| compound | space group | system | theory | remark | result | expt. |
|---|---|---|---|---|---|---|
| Co3Ni | Pmmn | (100) surface, 4.0 Å film | r2SCAN | - | E_vac − E_F 5.01 eV | - |
| high-pressure clinoenstatite (MgO3Si) | - | B_Si, 1/8 substitution | SOGGA | - | cell spin magnetic moment 1 μB; maximum spin magnetic moment on a single atom 0.574 μB | - |
| GeNbSc | P4/nmm, no. 129 | (001)-oriented surface, 7.4 Å thick film | r2SCAN+SOC | - | near-Fermi-level density of states (DOS, window half-width ≈ 0.2 eV) 0.791 states/eV per atom | - |
| 3R-AgAlO2 | - | Cu_Al, 1/7 substitution | PBEsol | - | computed largest gap near E_F 0.902 eV; computed occupied-unoccupied gap 0.313 eV | undoped AgAlO2 (R-3m): optical gap 3.6 eV (powder, diffuse reflectance) |
| Cu2NiTi | - | thin film exposing the (010) face, thickness: approx. 8 Å, indexing: ordered cell, substitution: Ag for outermost Cu | r2SCAN | - | E_vac − E_F 4.26 eV | - |
| TiTa2Nb2 | C2/m | - | PBEsol | without LO-TO splitting | highest Γ-point phonon frequency 187 1/cm | - |
| Cd2SSe | I-42d, no. 122 | - | HISS | - | computed smallest direct gap 2.156 eV | - |
| AgCuGe2La | I-4m2, no. 119 | (100)-oriented surface, 6.4 Å thick film | LDA | - | E_vac − E_F 4.12 eV | - |